Calculated properties

We ran DFT (PBEsol) on KNaTaNbO6 [R3m] and found that its mass per unit volume is 5.726 g/cm³, its mean NN distance is 2.072 Å, its lattice constant a is 5.610 Å, its unit-cell edge length c is 13.79 Å, its average bond length from K to its 12 closest atoms is 2.809 Å and its average bond length from Na to its 12 closest atoms is 2.814 Å.
We ran DFT (PBE) on Sr6N2BiSb [Fm-3m] and found that its mass per unit volume is 5.115 g/cm³, its mean NN distance is 2.835 Å, its lattice constant a is 10.47 Å, its average bond length from Sb to its 12 closest atoms is 3.703 Å and its average bond length from Bi to its 12 closest atoms is 3.703 Å.
We ran DFT (PBE) on TiTaVMoSi8 [Pmm2] and found that its mass per unit volume is 5.832 g/cm³, its mean NN distance is 2.498 Å, its lattice constant a is 3.495 Å, its cell parameter along the b axis is 3.557 Å, its unit-cell edge length c is 13.75 Å and its average bond length from Ta to its 8 closest atoms is 2.643 Å.
We ran DFT (PBEsol) on Hg3Mg3Se5S [P31m] and found that its mass per unit volume is 5.654 g/cm³, its mean NN distance is 2.551 Å, its lattice constant a is 7.379 Å, its unit-cell edge length c is 6.861 Å, its average bond length from S to its 4 closest atoms is 2.527 Å and its average bond length from Se to its 4 closest atoms is 2.613 Å.
We ran DFT (PBE) on ScGaO3 [R32] and found that its mass per unit volume is 4.885 g/cm³, its mean NN distance is 2.016 Å, its lattice constant a is 5.210 Å, its unit-cell edge length c is 14.11 Å and its average bond length from Ga to its 6 closest atoms is 2.053 Å.
When ZrS3 [P2_1/m] is calculated with PBE+D3(BJ), the mass per unit volume is 3.843 g/cm³, the mean NN distance is 2.338 Å, the lattice constant a is 5.084 Å, the cell parameter along the b axis is 3.609 Å, the β (conventional cell) is 97.02 deg and the average bond length from Zr to its 8 closest atoms is 2.625 Å. Experiment gives ZrS3 (P21/m) a density of 3.66 g/cm³ (monoclinic, 298 K) and a = 5.124, b = 3.624, c = 8.98 Å (diffraction, on the paper's own axes).
We ran DFT (PBE) on Hf2SnSiO8 [I-4m2] and found that its mass per unit volume is 7.183 g/cm³, its mean NN distance is 1.852 Å, its lattice constant a is 6.747 Å, its unit-cell edge length c is 6.417 Å, its average bond length from Si to its 4 closest atoms is 1.659 Å and its average bond length from Sn to its 4 closest atoms is 1.932 Å.
We ran DFT (PBEsol) on SnAlInGeO6 [R3] and found that its mass per unit volume is 6.138 g/cm³, its mean NN distance is 1.963 Å, its lattice constant a is 5.161 Å, its unit-cell edge length c is 15.10 Å, its average bond length from In to its 6 closest atoms is 2.250 Å and its average bond length from Al to its 6 closest atoms is 1.944 Å.
When Al3In2Ga3N8 [P-4] is calculated with DFT (PBE), the mass per unit volume is 5.333 g/cm³, the mean NN distance is 1.960 Å, the lattice constant a is 4.616 Å, the unit-cell edge length c is 9.234 Å, the average bond length from In to its 4 closest atoms is 2.135 Å and the average bond length from Al to its 4 closest atoms is 1.921 Å.
We ran DFT (r2SCAN) on H2Zn4AsPO10 [P1] and found that its mass per unit volume is 4.364 g/cm³, its mean NN distance is 1.554 Å, its lattice constant a is 5.579 Å, its cell parameter along the b axis is 5.760 Å, its unit-cell edge length c is 6.618 Å and its average bond length from P to its 4 closest atoms is 1.544 Å.
When BiAsSb2S6 [Cm] is calculated with r2SCAN+D3(BJ), the mass per unit volume is 4.803 g/cm³, the mean NN distance is 2.455 Å, the lattice constant a is 14.42 Å, the cell parameter along the b axis is 3.749 Å, the unit-cell edge length c is 9.255 Å and the β (conventional cell) is 95.81 deg.
We ran DFT (PBEsol) on Ta3V [Fm-3m] and found that its mass per unit volume is 14.86 g/cm³, its mean NN distance is 2.783 Å, its lattice constant a is 6.426 Å, its average bond length from V to its 8 closest atoms is 2.783 Å and its average bond length from Ta to its 8 closest atoms is 2.783 Å.
When InGaAl2AsSb3 [Pm] is calculated with DFT (PBEsol), the mass per unit volume is 4.924 g/cm³, the mean NN distance is 2.589 Å, the lattice constant a is 7.083 Å, the cell parameter along the b axis is 4.314 Å, the unit-cell edge length c is 7.491 Å and the β (conventional cell) is 90.01 deg.
When chalcopyrite BeSiAs2 is calculated with DFT (PBE), the mass per unit volume is 4.009 g/cm³, the mean NN distance is 2.296 Å, the lattice constant a is 5.371 Å, the unit-cell edge length c is 10.73 Å and the average bond length from Si to its 4 closest atoms is 2.388 Å.
We ran DFT (PBEsol) on HfTa3WC5 [Imm2] and found that its mass per unit volume is 14.53 g/cm³, its mean NN distance is 2.209 Å, its lattice constant a is 3.144 Å, its cell parameter along the b axis is 4.453 Å, its unit-cell edge length c is 15.76 Å and its average bond length from Ta to its 6 closest atoms is 2.224 Å.
We ran DFT (PBEsol) on SrCaMg4 [P6_3mc] and found that its mass per unit volume is 2.146 g/cm³, its mean NN distance is 3.286 Å, its lattice constant a is 6.309 Å, its unit-cell edge length c is 10.10 Å, its average bond length from Sr to its 16 closest atoms is 3.714 Å and its average bond length from Ca to its 16 closest atoms is 3.713 Å.
We ran DFT (r2SCAN) on K2O6BrCl [R3m] and found that its mass per unit volume is 2.889 g/cm³, its mean NN distance is 1.839 Å, its lattice constant a is 5.864 Å, its unit-cell edge length c is 16.76 Å, its average bond length from Br to its 3 closest atoms is 1.662 Å and its average bond length from Cl to its 3 closest atoms is 1.499 Å.
When SnSi [Imm2] is calculated with DFT (PBE), the mass per unit volume is 4.398 g/cm³, the mean NN distance is 2.507 Å, the lattice constant a is 4.288 Å, the cell parameter along the b axis is 14.00 Å, the unit-cell edge length c is 7.387 Å and the average bond length from Si to its 4 closest atoms is 2.550 Å.
We ran DFT (PBEsol) on Fe6AlInC2 [Fm-3m] and found that its mass per unit volume is 7.820 g/cm³, its mean NN distance is 2.036 Å, its lattice constant a is 7.521 Å and its average bond length from In to its 12 closest atoms is 2.659 Å.
When GaIn3O6 [Cm] is calculated with DFT (PBE), the mass per unit volume is 6.206 g/cm³, the mean NN distance is 1.999 Å, the lattice constant a is 13.33 Å, the cell parameter along the b axis is 3.343 Å, the unit-cell edge length c is 6.265 Å and the β (conventional cell) is 102.0 deg.
When KRbSn2O3 [R-3m] is calculated with DFT (LDA), the mass per unit volume is 4.673 g/cm³, the mean NN distance is 2.293 Å, the lattice constant a is 5.948 Å, the unit-cell edge length c is 14.27 Å, the average bond length from Rb to its 6 closest atoms is 2.933 Å and the average bond length from K to its 6 closest atoms is 2.974 Å.
We ran DFT (PBE) on Y4ScInN6 [Cm] and found that its mass per unit volume is 5.931 g/cm³, its mean NN distance is 2.358 Å, its lattice constant a is 17.61 Å, its cell parameter along the b axis is 3.409 Å, its unit-cell edge length c is 5.917 Å and its β (conventional cell) is 109.1 deg.
When Y2AlInN4 [Pmm2] is calculated with DFT (PBEsol), the mass per unit volume is 6.247 g/cm³, the mean NN distance is 2.239 Å, the lattice constant a is 3.263 Å, the cell parameter along the b axis is 4.755 Å, the unit-cell edge length c is 6.435 Å and the average bond length from Y to its 6 closest atoms is 2.369 Å.
We ran DFT (LDA) on NaBiSe2 [I41/amd] and found that its mass per unit volume is 6.458 g/cm³, its mean NN distance is 2.898 Å, its lattice constant a is 5.807 Å, its unit-cell edge length c is 11.89 Å and its average bond length from Se to its 6 closest atoms is 2.927 Å. In the lab, NaBiSe2 (NaCl type, disordered cations, Fm-3m) shows a density of 6.4 g/cm³ (powder, pycnometer).
When LiInTe2 [I4/mcm] is calculated with DFT (PBEsol), the mass per unit volume is 5.579 g/cm³, the mean NN distance is 2.960 Å, the lattice constant a is 7.992 Å, the unit-cell edge length c is 7.027 Å and the average bond length from Li to its 10 closest atoms is 3.411 Å. Measurements on LiInTe2 (tetragonal, I-42d) find a density of 4.87 g/cm³.
When ZrIrNi2Si4 [Pm] is calculated with DFT (PBEsol), the mass per unit volume is 7.641 g/cm³, the mean NN distance is 2.362 Å, the lattice constant a is 5.344 Å, the cell parameter along the b axis is 3.640 Å, the unit-cell edge length c is 11.54 Å and the β (conventional cell) is 96.32 deg.
When ZrTiO4 [P2_1/m] is calculated with DFT (PBEsol), the mass per unit volume is 5.250 g/cm³, the mean NN distance is 1.970 Å, the lattice constant a is 5.637 Å, the cell parameter along the b axis is 3.369 Å, the unit-cell edge length c is 7.212 Å and the β (conventional cell) is 110.3 deg. In the lab, ZrTiO4 (orthorhombic, Pbcn) shows a density of 5.06 g/cm³.
When KRbMn2F6 [Fm-3m] is calculated with DFT (PBE) (remark: not the ground state), the mass per unit volume is 3.702 g/cm³, the mean NN distance is 2.315 Å, the lattice constant a is 8.551 Å, the average bond length from Rb to its 12 closest atoms is 3.023 Å and the average bond length from K to its 12 closest atoms is 3.023 Å.
When Ag3AuCd4Sb4 [P-43m] is calculated with DFT (PBE), the mass per unit volume is 8.102 g/cm³, the mean NN distance is 2.890 Å, the lattice constant a is 6.684 Å, the average bond length from Au to its 8 closest atoms is 2.896 Å and the average bond length from Ag to its 8 closest atoms is 2.894 Å.
We ran DFT (r2SCAN) on Nb2O5 [Cm] and found that its mass per unit volume is 4.915 g/cm³, its mean NN distance is 1.916 Å, its lattice constant a is 12.69 Å, its cell parameter along the b axis is 7.002 Å, its unit-cell edge length c is 7.159 Å and its β (conventional cell) is 122.1 deg. In the lab, Nb2O5 (phase not stated) shows a density of 4.47 g/cm³ (given as specific gravity).
When NiPdCo4S8 [F-43m] is calculated with DFT (PBEsol), the mass per unit volume is 5.400 g/cm³, the mean NN distance is 2.198 Å, the lattice constant a is 9.316 Å, the average bond length from Ni to its 4 closest atoms is 2.167 Å and the average bond length from Pd to its 4 closest atoms is 2.264 Å.
We ran DFT (PBEsol) on Na2CdSiO4 [Pmm2] and found that its mass per unit volume is 4.768 g/cm³, its mean NN distance is 2.022 Å, its lattice constant a is 2.828 Å, its cell parameter along the b axis is 4.152 Å, its unit-cell edge length c is 7.429 Å and its average bond length from Na to its 4 closest atoms is 2.283 Å.